## Zr3WO8 (P-4m2)
LDA results
calculated band gap: 0.00 eV

## NaK2Cl3 (I4/mmm, No. 139), (110)-oriented surface, 9.3 Å thick
PBE results
ionization potential (IP): 6.24 eV

## ZrHf3Sr2Ba2O12 (P4mm, No. 99)
PBEsol results
enthalpy of formation: -3.46 eV/atom

## Ga4In2Se3S3 (Cm, No. 8), nanosheet, thickness of 2 layers
LDA results
remark: doubtful
ionization potential (IP): 6.01 eV

## Sc3InO6 (R3, No. 146)
MACE-MPA-0 (machine-learned potential) results
bulk elastic modulus: 164 GPa

## Cd5S2SeTe2 (Cm, No. 8), neutral antisite Se on the S sublattice (site 1 of 2), 30-atom simulation cell, with respect to the elemental phases
LDA results
formation energy: 0.18 eV

## AlGaCl6 (C2)
PBE+D3(BJ) results
enthalpy of formation: -1.42 eV/atom

## WSSe (P-3m1), sheet, 4 layers
PBE+D3(BJ) results
calculated band gap: 0.74 eV
experiment: WSSe (P3m1): optical gap 1.84 eV (film, 1 layer, photoluminescence band centre)